- Na2CrOF4 in Cmcm: PBE+U volume per atom 14.8 Å³/atom
- In2Al4NSb5 in P3m1, at a pressure of 3 GPa: MACE-MPA-0 (machine-learned potential) volume per atom 27.1 Å³/atom
- Pb2TiRuO6 in I4/m: r2SCAN volume per atom 12.2 Å³/atom
- CaMgAgN in F-43m: PBE volume per atom 17.7 Å³/atom
- Ba2YTi3O8 in P4/mmm: MACE-MPA-0 (machine-learned potential) volume per atom 13.3 Å³/atom
- Hg6SeS2Te3 in P31m: Stillinger-Weber (force field) volume per atom 29.6 Å³/atom
- Hf5Nb3 in Pm, at 20 GPa: PET-MAD-S 1.6 (machine-learned potential) volume per atom 17.8 Å³/atom
- MgZnSiO4 in Imma, ε_[001] = +1.2%, uniaxial: SevenNet-0 (machine-learned potential) volume per atom 9.9 Å³/atom
- Mn2Ni4ZnSi in R-3m: SevenNet-l3i5 (machine-learned potential) volume per atom 11.7 Å³/atom
- NbW2MoSi8 in P2/m: PET-OMAD-S (machine-learned potential) volume per atom 13.6 Å³/atom
- NaAg4Sb2 in R-3m, ε_[1-100] = +1.5%, uniaxial: PET-OMat-S (machine-learned potential) volume per atom 23.5 Å³/atom
- NaAgH2O2 in Pm: MACE-MPA-0 (machine-learned potential) (remark: doubtful: it relaxed to a cell whose proportions differ from the given one's by over 8%) volume per atom 11.9 Å³/atom
- Ta2TiCN2 in Pm: r2SCAN volume per atom 11.3 Å³/atom
- Hf2ZrTiO8 in Pm, -0.8% uniaxial strain along [010]: PET-MAD-S 1.6 (machine-learned potential) volume per atom 11.2 Å³/atom
- Cd3ZnTe2Se2 in Amm2, -3.6% uniaxial strain along [001]: vdW-DF-cx volume per atom 29.4 Å³/atom
- Nb in Im-3m, at a pressure of 5 GPa: r2SCAN volume per atom 17.5 Å³/atom; vs measured: Nb (Im-3m) at ambient pressure: volume = 17.98 Å³/atom (diffraction)
- B1 InN, +0.8% biaxial strain parallel to (001): MACE-MPA-0 (machine-learned potential) volume per atom 13.1 Å³/atom; vs measured: unstrained InN (P63mc): volume = 15.39 Å³/atom (diffraction)
- PdNi7Si8 in Pm, -0.5% biaxial strain parallel to (010): PBE volume per atom 12.6 Å³/atom
- HgZn3S3Se in P3m1: Stillinger-Weber (force field) volume per atom 21.9 Å³/atom
- SrZnAsF in P4/nmm: SevenNet-0+D3(BJ) (machine-learned potential) volume per atom 18.8 Å³/atom
- GaAs in R-3m: GFN1-xTB (tight binding) volume per atom 25.5 Å³/atom; vs measured: GaAs (F-43m): volume = 22.59 Å³/atom (diffraction)
- GeSi2N4 in Cc, ε_[001] = -1%, uniaxial: GFN1-xTB (tight binding) volume per atom 10.8 Å³/atom
- GeSi4C4Sn in Imm2: MACE-MPA-0 (machine-learned potential) volume per atom 13.1 Å³/atom
- CoPd3Ni2Si3 in I-4m2, at 12 GPa: PBEsol volume per atom 13.2 Å³/atom
- MgV2O6 in C2/m, at 2.5 GPa: PBE volume per atom 12.9 Å³/atom
- Li4CdGeO4 in C2/m: PBEsol volume per atom 10.7 Å³/atom
- TaNbN2 in Pmm2, at a pressure of 15 GPa: LDA volume per atom 10.1 Å³/atom
- Ca2AgSn in Amm2: PBEsol volume per atom 26.8 Å³/atom
- Cd2SnGeO6 in R3: MACE-MPA-0 (machine-learned potential) volume per atom 12.7 Å³/atom
- BaSrTi2O6 in P4/mmm, ε_[001] = +0.5%, uniaxial: PBE volume per atom 12.6 Å³/atom
- W2MoSi6 in C222, +4.5% uniaxial strain along [100]: PBEsol volume per atom 13.7 Å³/atom
- Ca3BN3 in P4/mmm: MACE-MPA-0 (machine-learned potential) volume per atom 14.9 Å³/atom; vs measured: volume = 14.78 Å³/atom (diffraction)